Calculated properties

Task: estimate the r2SCAN+D3(BJ) result for hexagonal LuNbSe₄ in P-6m2 (under biaxial strain of -0.5% in the (0001) plane).
Answer: DOS within ~0.2 eV of E_F 1.031 states/eV per atom

Task: estimate the PBE+D3 result for orthorhombic LaAlO₃ in Imma (under biaxial strain of -3% in the (001) plane).
Answer: directionally averaged hole effective mass (harmonic mean) 0.965 m₀

Task: estimate the rSCAN result for tetragonal LiLaBi₂ in P4/nmm (+1.5% uniaxial deformation along [110]).
Answer: calculated bandgap 0.0 eV

Task: estimate the SCAN result for Cr2Se3 in R-3.
Answer: net magnetic moment μ 0.0 μB per atom

Task: estimate the SevenNet-0 (machine-learned potential) result for Cd3SSe2 in Cm.
Answer: total energy with respect to the Imm2-ordered phase 1.666 meV atom⁻¹

Q: What does SCAN give for Ru3Pt in Imm2 (+2.25% biaxial strain in the (001) plane)?
A: The DOS within ~0.2 eV of E_F is 1.110 states/eV per atom and the mean Fermi velocity ⟨v_F⟩ is 3.892 10⁵ m/s.

Q: What does WC give for Hg3S2Te in I-4m2 (on the lattice of Cd3S2Te)?
A: The isotropic shear modulus μ (Hill approximation) is 10.73 GPa, the Young's modulus (Voigt–Reuss–Hill average) is 30.44 GPa, the c11 is 86.65 GPa, the c33 is 66.67 GPa, the c44 is 14.65 GPa and the transverse elastic wave velocity in the polycrystal is 1.167 km s⁻¹.

Q: What does GGA-PBE give for Sn3Si in R3m?
A: The DOS within ~0.2 eV of E_F is 0.084 states/eV per atom.

Q: What does GGA-PBE give for monoclinic Dy₂Fe₁₄Ga₃C₂ in C2/m?
A: The unit cell dimension a is 9.731 angstrom, the b lattice parameter is 8.537 angstrom, the c lattice constant is 6.511 angstrom and the conventional unit-cell parameter β is 98.80 degrees.

Q: What does HSE03 give for melilite-type Sr₂MgSi₂O₇?
A: The calculated bandgap is 6.0 eV.
Measurements on Sr2MgSi2O7 (P-421m) find an optical gap of 7.0 eV (roughly, between 10 K and room temperature, from the excitation spectra of Eu²⁺).

Q: What does SevenNet-0 (machine-learned potential) give for rhombohedral ordered Al₀.₅In₁.₅O₃ in R-3 (R3 site ordering, fraction of unlike pairs = 12%)?
A: The isotropic shear modulus μ (Hill approximation) is 58.98 GPa, the Young's modulus (Voigt–Reuss–Hill average) is 158.0 GPa, the max. Γ phonon freq. (computed cell) is 612.4 cm⁻¹, the total energy with respect to the R3 configuration with 50% unlike-atom pairs is 12.46 meV atom⁻¹, the polycrystalline Poisson's ratio ν (Hill average) is 0.339 and the speed of sound (longitudinal, polycrystalline) is 6.152 km s⁻¹.

Task: estimate the PW91 result for Cu3Au-type ZrIr₃ (under biaxial strain of +1% in the (001) plane).
Answer: DOS within ~0.2 eV of E_F 0.717 states/eV per atom and mean Fermi velocity ⟨v_F⟩ 4.997 10⁵ m/s

Task: estimate the GGA-PBE result for orthorhombic NbVN₂ in Pmma (under biaxial strain of +0.5% in the (010) plane).
Answer: DOS within ~0.2 eV of E_F 0.322 states/eV per atom, strain energy 0.938 meV atom⁻¹ and ⟨σ_∥⟩ (tension positive) 3.375 GPa

Task: estimate the RPBE result for trigonal CdGeN₂ in P3m1 (at the lattice parameters of ZnGeN₂).
Answer: calculated bandgap 0.0 eV

Task: estimate the rSCAN result for trigonal In₂GaN₃ in P3m1.
Answer: mean atomic volume 14 Å3/atom

Task: estimate the DFT-LDA result for rhombohedral Cs₂Ga₂SO₃ in R-3m.
Answer: min. optical phonon freq. at Γ (imag. as negative) -167.1 cm⁻¹

Task: estimate the PBE+U result for GdMoO4Br in P-1.
Answer: mean atomic volume 19 Å3/atom

Q: What does SCAN give for tetragonal Bi in P4/nmm (at 2 GPa) (remark: doubtful)?
A: The DOS within ~0.2 eV of E_F is 0.530 states/eV per atom and the mean Fermi velocity ⟨v_F⟩ is 14.36 10⁵ m/s.

Task: estimate the GFN1-xTB (tight binding) result for trigonal ordered Si₀.₅Ge₀.₅ in P3m1 (under biaxial strain of +1% in the (10-10) plane) (remark: doubtful: the gap is so narrow that the bands may be inverted).
Answer: directionally averaged hole effective mass (harmonic mean) 0.146 m₀

Task: estimate the PET-OMAD-S (machine-learned potential) result for zinc-blende CdTe in F-43m (+0.5% biaxial strain in the (110) plane).
Answer: strain energy 0.360 meV atom⁻¹ and ⟨σ_∥⟩ (tension positive) 0.333 GPa

Q: What does GGA-PBEsol give for cubic Hg₂Ta₂O₇ in Fd-3m?
A: The min. optical phonon freq. at Γ (imag. as negative) is 41.00 cm⁻¹.

Task: estimate the WC result for cubic AgAl₃ in Pm-3m.
Answer: DOS within ~0.2 eV of E_F 0.337 states/eV per atom and mean Fermi velocity ⟨v_F⟩ 13.40 10⁵ m/s

Task: estimate the GGA-PBEsol result for orthorhombic V₃WO₈ in Cmmm.
Answer: mean atomic volume 10 Å3/atom

Q: What does PBE+D3(BJ) give for tetragonal CaTe₃ in P4/mmm?
A: The mean atomic volume is 32 Å3/atom.